According to PBEsol, C54-TiSi2 (uniaxial strain ε = +1.5% along [010]) has a calculated band gap of 0.00 eV. As measured, unstrained TiSi2 (Fddd) has a band gap of 0 eV (a metal, no gap).
At the PBEsol level, Fe3MnPtNi intermetallic [P4mm, No. 99] (remark: doubtful) shows a density of 11.36 g/cm³, a mean distance to the nearest neighbour of 2.486 Å, a lattice constant a of 2.558 Å, a lattice constant c of 10.64 Å and a mean distance from the Mn site to its 14 nearest neighbours of 2.640 Å.
At the WC level, ordered Hg0.75Zn0.25Te [Cmmm, No. 65] shows a density of states within about 0.2 eV of the Fermi level of 0.424 states/eV per atom.
At the EAM (force field) level, Cu2AuAg intermetallic [Pmm2, No. 25] ((001) plane strained biaxially by +1%, remaining dimensions unchanged) shows an energy relative to the unstrained cell of 2.637 meV/atom and a mean in-plane stress, positive in tension of 2.808 GPa.
According to PBE, NiCoCu2In2 intermetallic [P-6m2, No. 187] has a magnetic moment of 0.12 μB per atom.
According to PET-MAD-S 1.6+D3(BJ) (machine-learned potential), the yttrium scandium indium nitride YScInN3 [Pmmm, No. 47] has a volume of 12.8 Å³ per atom.
At the PBEsol level, ordered Sn0.25Si0.75 [P-3m1, No. 164] shows a volume of 23.3 Å³ per atom.
At the WC level, a two-dimensional structure of ordered ZrSnS0.5Se3.5 (ΔL/L0 = +2.4% along the in-plane direction orthogonal to a shortest lattice vector, other dimensions clamped) shows a work function of 5.93 eV.